First-principles data

We ran PBEsol on Ag3Ga [Pm-3m] (+0.8% biaxial strain in the (111) plane) (remark: without LO-TO splitting) and found that its maximum zone-center phonon frequency (no LO-TO splitting) is 169 1/cm.
When NbHfAsP [P-6m2] (at the lattice parameters of HfZrAsP) is calculated with rVV10, the DOS near EF (about ±0.2 eV) is 0.499 states/eV per atom.
We ran PET-MAD-S 1.6 (machine-learned potential) on GaIn3N2As2 [P3m1] and found that its min. optical phonon freq. at Γ (imag. as negative) is 46.92 1/cm.
When WRb3O3F3 [R3] (applied [1-100]–[11-20] shear of +3%) is calculated with LDA, the calculated E_gap is 4.48 eV.
When SnZnSc2O6 [R3] (uniaxial [0001] strain of +1%) is calculated with r2SCAN, the volume per atom is 11.7 Å³ per atom.
We ran r2SCAN on Sn2CuIn [P4/mmm] and found that its volume per atom is 22.7 Å³ per atom.
We ran r2SCAN on InHgZrHf [I4/mmm] (under an applied pressure of 15 GPa) and found that its DOS near EF (about ±0.2 eV) is 0.643 states/eV per atom.
When Zn2Cd2Se3Te [Cm] is calculated with PET-OMAD-S (machine-learned potential) (remark: without LO-TO splitting), the maximum zone-center phonon frequency (no LO-TO splitting) is 211 1/cm.
When Zn2MgS3 [P-3m1] is calculated with PBEsol (remark: without LO-TO splitting), the maximum zone-center phonon frequency (no LO-TO splitting) is 345 1/cm.
When PbCa2 [Fm-3m] is calculated with r2SCAN, the volume per atom is 36.4 Å³ per atom.
When delta-SnAu [P63/mmc] (uniaxial [11-20] strain of +0.5%) is calculated with r2SCAN (remark: doubtful: the k-mesh, or the interpolation on it, may be too coarse), the volume per atom is 23.0 Å³ per atom. Experiment gives unstrained SnAu (P63/mmc) a volume of 22.35 Å³/atom (diffraction).
When Ni2Sc2Si [Immm] is calculated with LDA, the formation energy per atom is -0.78 eV atom⁻¹.
When GaAu2Pd [Fmmm] is calculated with HSE06, the DOS near EF (about ±0.4 eV) is 0.260 states/eV per atom.
When ZrWCoSi2 [F222] is calculated with PBEsol, the volume per atom is 14.9 Å³ per atom.
We ran r2SCAN on PbCu2Y [Fm-3m] and found that its volume per atom is 18.9 Å³ per atom.
We ran r2SCAN on Mo3NbTa2 [R-3m] (at the lattice parameters of Hf2NbMo3) and found that its phonon-limited in-plane resistivity ρab at room temperature is 30.14 micro-ohm cm, its phonon-limited electrical resistivity ρc at room temperature is 35.82 micro-ohm cm, its electron-phonon coupling parameter is 0.518 and its electron mean free path at room temperature is 4.464 nm.
When NiRh4 [I4/m] (under an applied pressure of 10 GPa) is calculated with PBEsol, the volume per atom is 12.5 Å³ per atom.
We ran MACE-MPA-0 (machine-learned potential) on L1₁-ordered CuPt (under an applied pressure of 3 GPa) and found that its volume per atom is 13.8 Å³ per atom.
When stibnite Sb2S3 [Pnma] is calculated with PBEsol0, the calculated min. direct gap is 2.720 eV. When it is measured, the smallest direct gap is 1.72 eV (single crystal, direct, optical absorption).
When ZrTiPt [I4mm] is calculated with MS2 (remark: doubtful: it includes the strain energy of another functional's geometry), the formation energy per atom is -0.69 eV atom⁻¹.
We ran r2SCAN on CaLaMg4 [Immm] and found that its min. optical phonon freq. at Γ (imag. as negative) is 34.45 1/cm.
We ran rVV10 on CdSb2S4 [C2/m] and found that its bulk modulus is 32 GPa.
We ran SevenNet-l3i5+D3(BJ) (machine-learned potential) on CdGeTeO6 [P312] and found that its single-crystal elastic constant C44 is 36.42 GPa, its Poisson's ratio (Voigt–Reuss–Hill average) is 0.313, its polycrystalline longitudinal elastic wave velocity vl is 5.499 km/s, its transverse elastic wave velocity in the polycrystal is 2.867 km/s and its ΘD (elastic) is 414.4 K.
We ran PBEsol on IrRh2Pt [I4/mmm] and found that its volume per atom is 14.0 Å³ per atom.
We ran LDA on GaIr3Y2 [R-3m] and found that its DOS near EF (about ±0.2 eV) is 0.562 states/eV per atom.
When wurtzite AlAs (uniaxial [0001] strain of +2.4%, laterally clamped) is calculated with PET-MAD-S 1.6 (machine-learned potential), the strain energy is 5.777 meV per atom and the σ (uniaxial, tension positive) is 3.344 GPa.
We ran PET-OMAD-S (machine-learned potential) on Al4NP3 [Amm2] (remark: without LO-TO splitting) and found that its maximum zone-center phonon frequency (no LO-TO splitting) is 551 1/cm.
When CsHgBiF6 [P312] is calculated with PET-MAD-S 1.6 (machine-learned potential), the volume per atom is 23.4 Å³ per atom.
We ran PBEsol on PtNi2Ba2 [P-3m1] and found that its formation energy per atom is -0.29 eV atom⁻¹.
When ZnReO3 [R-3] is calculated with r²SCAN+rVV10, the formation energy per atom is -1.52 eV atom⁻¹.
When PbAl2Co2Si [Imma] is calculated with PBEsol (remark: without LO-TO splitting), the maximum zone-center phonon frequency (no LO-TO splitting) is 397 1/cm.
We ran LDA on Ca2SiO4 [P21/m] (remark: doubtful) and found that its min. optical phonon freq. at Γ (imag. as negative) is -119.9 1/cm.